DFT results

r2SCAN+U run on double perovskite Ba2NiMoO6 [Fm-3m, No. 225], temperature: 300 (remark: without scattering by spins) finished: phonon thermal conductivity κ_ph in the direction where it is highest, from the Boltzmann equation with r2SCAN+U at room temperature = 6.59 W/m-K, directionally averaged isotopically pure lattice thermal conductivity κ_lat at room temperature from the Boltzmann transport equation with r²SCAN+U = 6.69 W/m-K, κ_ph,a (300 K, r2SCAN+U BTE) = 6.59 W/m-K, lattice contribution to the thermal conductivity along b at room temperature (Peierls–Boltzmann equation, r2SCAN with a Hubbard U correction) = 6.59 W/m-K, phonon thermal conductivity in the c direction at room temperature from the BTE with r2SCAN+U force constants = 6.59 W/m-K
BSE on r2SCAN run on Li5NCl2 [R-3m] finished: N K-edge linear dichroism = 3.92 Mb, E_CBM − E_peak for the first N K-edge XANES peak (BSE) = 0.4 eV
r2SCAN run on zinc-blende indium(III) arsenide, (331) surface finished: surface energy γ = 0.8 J m⁻² [observed: InAs (F-43m): surface energy 0.43 J/m² (single crystal, (110) face, indentation)]
r2SCAN run on cubic SrVO3 [Pm-3m] finished: average volume per atom = 11 Å^3/atom [observed: volume 11.32 Å³/atom (diffraction)]
r2SCAN+U run on CuHgMn2O6 [C2/m, No. 12] finished: density = 6.04 g cm⁻³, energy above the convex hull of competing phases = 12 meV/atom
HSE06 run on Cu2CdGeTe4 [I-42m] finished: calculated direct band gap = 0.74 eV, calculated band gap with SOC = 0.46 eV
HSE06 run on wurtzite gallium(III) nitride [P6_3mc, No. 186] finished: calculated energy band gap = 3.2 eV [observed: band gap 3.44 eV (wurtzite, 300 K)]
r2SCAN+rVV10 run on perovskite barium zirconium sulfide, (101) surface (remark: may be polar) finished: surface energy γ = 0.8 J m⁻²
r2SCAN run on CaFe2O4-type strontium indate finished: lattice thermal conductivity along the a axis at room temperature from the Boltzmann transport equation with r2SCAN = 5.62 W/m-K, κ_lat,b (300 K, BTE, r2SCAN) = 10.52 W/m-K, κ_L,c(300 K) from DFT (r2SCAN) + phonon BTE = 5.20 W/m-K, MFP below which phonons contribute 50% of κ_lat at room temperature (r²SCAN, BTE) = 33.8 nm, Tr(κ_L)/3 of the isotopically pure material at room temperature (BTE, r2SCAN functional) = 7.14 W/m-K, τ_4ph⁻¹/τ_tot⁻¹ for heat-carrying modes (r2SCAN-BTE, T = 300 K) = 4.4 %
r2SCAN+U run on PdV2O6 [P-1, No. 2] finished: magnetization M = 0.0 μ_B/atom
Boltzmann equation in r2SCAN run on Ag4TeSe5 [P1, No. 1], temperature: 300 finished: mean phonon Γ/ω at room temperature (r2SCAN BTE) = 15.00 %
r2SCAN run on MgHgCd2S4 [I-42m] finished: ion-clamped dielectric constant (r²SCAN) = 5.49